DFT-r2SCAN gives Sr2CuH6 (space group P-3m1) a calculated density of 4.07 g cm⁻³, a cohesion energy of 2.74 eV/atom and a DOS(EF) of 0.20 per eV per atom. DFT-r2SCAN predicts that NiMn(BO3)2 (space group R-3) has a net magnetization of 0.10 μB/atom. r²SCAN+rVV10 gives Bi2ScO4Cl (space group P4/mmm) a bulk modulus K of 89 GPa. DFT-r2SCAN predicts that Li2CuTiO4 (space group I-4m2, tetragonal) has a net magnetization of 0.00 μB/atom. DFT-PBE gives ScVCrB6 (space group Pmma, orthorhombic) a formation enthalpy of -0.71 eV/atom. DFT-r2SCAN gives ScMn2Al3 (space group Pmmm, orthorhombic) a maximum on-site magnetic moment of 3.21 μB, a magnetisation μ0M of 0.00 T, a Fermi-level spin polarization magnitude of 0.0 % and a magnetic energy difference ΔE = E_other − EFM (lowest-energy other order) of -13 meV per magnetic atom. DFT-r2SCAN gives Gd2Rh4CdPb (space group P4/mmm, tetragonal) a maximum on-site magnetic moment of 7.04 μB, a magnetisation μ0M of 1.11 T, a Fermi-level spin polarization magnitude of 10 % and a magnetic energy difference ΔE = E_other − EFM (lowest-energy other order) of 1 meV per magnetic atom. DFT-HSE06 gives RbBr (space group P63/mmc, hexagonal) a calculated energy gap of 5.47 eV. Experiment gives RbBr (Fm-3m) a band gap of 7.2 eV. r²SCAN+U predicts that Ca2MnFe2O8 (space group C2) has a formation enthalpy of -2.13 eV/atom. DFT-HSE06 predicts that Ca3Bi2I6 (space group R-3m, rhombohedral) has a calculated energy gap of 1.13 eV. r²SCAN+rVV10 predicts that PtBr2 (space group P21/c, monoclinic) has a formation enthalpy of -0.26 eV/atom. Experiment gives PtBr2 (phase not stated) a formation enthalpy of -82 kJ/mol, or -0.283 eV/atom (298 K). r²SCAN+rVV10 gives ReF6 (space group C2/c, monoclinic) a crystal lattice energy of 56.6 kJ/mol. r²SCAN+U gives Fe2SiO4 spinel a magnetic energy difference ΔE = E_other − EFM (lowest-energy other order) of -2.5 meV per magnetic atom. DFT-r2SCAN gives NbB2 (space group R-3m, rhombohedral) a calculated density of 6.42 g cm⁻³, an energy relative to the most stable decomposition products of 71 meV atom⁻¹, a cohesion energy of 6.95 eV/atom and a DOS(EF) of 0.11 per eV per atom. As measured, NbB2 (P6/mmm) has a cohesive energy of 6.943 eV per atom (derived from formation enthalpy at 298 K). As measured, NbB2 (hexagonal, P6/mmm) has a density of 6.8 g/cm³ (298 K). DFT-r2SCAN predicts that Ba3CrTe5 (space group P63/mcm, hexagonal) has an average volume per atom of 34.3 Å³/atom. DFT-r2SCAN predicts that RhO(OH) (space group Pmn21, orthorhombic) has a calculated minimum direct energy gap of 1.69 eV. DD-r²SCANH with spin-orbit coupling gives YOI (space group P4/nmm) a difference between the lowest direct and fundamental band gaps (E_dir − Eg) in DD-r2SCANH of 0.22 eV. DFT-r2SCAN predicts that RaAg3(PO4)2 (space group C2/m, monoclinic) has a calculated density of 6.28 g cm⁻³, an energy relative to the most stable decomposition products of 49 meV atom⁻¹ and a cohesion energy of 4.65 eV/atom. r²SCANh predicts that TlInS2-III (space group P63/mmc) has a calculated minimum direct energy gap of 2.22 eV, a calculated density of 6.62 g cm⁻³ and an energy relative to the most stable decomposition products of -17 meV atom⁻¹. As measured, TlInS2 (monoclinic layered, C2/c) has a smallest direct gap of 2.28 eV (300 K, optical measurements). PBE0 gives BaSr2WO6 (space group R3, rhombohedral) a formation enthalpy of -2.79 eV/atom. DFT-r2SCAN predicts that MnRhIr (space group Pnma, orthorhombic) has an average volume per atom of 13.8 Å³/atom. DFT-r2SCAN gives Mo5SiC4 (space group P-6m2, hexagonal) a formation enthalpy of -0.10 eV/atom. DFT-r2SCAN gives LiHgMoO4 (space group P-1, triclinic) a QTAIM atomic charge q(O) of -1.07 e. DFT-r2SCAN gives Li2InAlF6 (space group P63, hexagonal) a calculated density of 3.06 g cm⁻³ and a cohesion energy of 4.60 eV/atom.